DFT results

Calculations on SrMgAlTaO6 [F-43m, cubic] with revPBE (remark: doubtful) yield a hole effective mass (harmonic mean over directions) of 1.492 m0.

With PET-OMAD-S (machine-learned potential), we obtain for Ta2CuAl [Pmmm, orthorhombic] a lowest Γ-point phonon frequency excluding acoustic modes (imaginary reported as negative) of 68.96 cm-1.

With revPBE, we obtain for a (100) thin film of titanium monosilicide (thickness of about 11 Å, with substitution of the outermost Ti by Hf) (remark: doubtful) an average DOS within approximately ±0.2 eV of the Fermi level of 0.559 states/eV per atom.

With HSE06@PBE, we obtain for a two-dimensional crystal of cadmium dichloride [R-3m, rhombohedral] (1L) a calculated energy gap of 5.24 eV. In the lab, bulk CdCl2 (R-3m) shows a band gap of 6.4 eV (single crystal, near-normal-incidence reflectance).

With PET-OMAD-S (machine-learned potential), we obtain for CsRbTeBr6 [F-43m, cubic] a heat of formation of -1.20 eV atom⁻¹.

With WC, we obtain for a (111) slab of L12 PtAu3 (film 4.7 angstroms in thickness) (remark: doubtful: the k-mesh, or the interpolation on it, may be too coarse) an average DOS within approximately ±0.2 eV of the Fermi level of 0.559 states/eV per atom.

With DFT-LDA, we obtain for a (010) slab of GeSc2SeTe3 [Imm2, orthorhombic] (film 11.6 angstroms in thickness) a conduction band minimum below the vacuum level of 4.43 eV.

Calculations on rubidium incorporated on the barium sublattice in BaPtSi3 [I4mm, tetragonal] (1/5 substitution) with PET-MAD-S 1.6 (machine-learned potential) yield a substitution energy of 2.30 eV.

Calculations on a two-dimensional crystal of In2GaSe2S with SCAN yield a calculated energy gap of 1.83 eV.

With DFT (PBE), we obtain for a (10-10) thin film of chromium(II) telluride (ca. 10 Å thick) a calculated energy gap of 0.00 eV.

Calculations on iodine incorporated on the sulfur sublattice (next to 1 Mo and 2 W) in TaWMo2S8 [Pmm2, orthorhombic] (1/16 substitution) with r2SCAN+SOC yield an average DOS within approximately ±0.4 eV of the Fermi level of 0.247 states/eV per atom.

With DFT (PBEsol), we obtain for hafnium incorporated on the tantalum sublattice in aluminum orthotantalate [Cmmm, orthorhombic] (1/4 substitution) a lattice parameter a of 6.428 angstrom, a length of lattice vector b of 6.505 angstrom, a lattice constant c of 3.003 angstrom, a mean distance between the dopant and its 6 nearest neighbours of 2.052 angstrom and a ΔV_atom/V_atom of 1.097 %.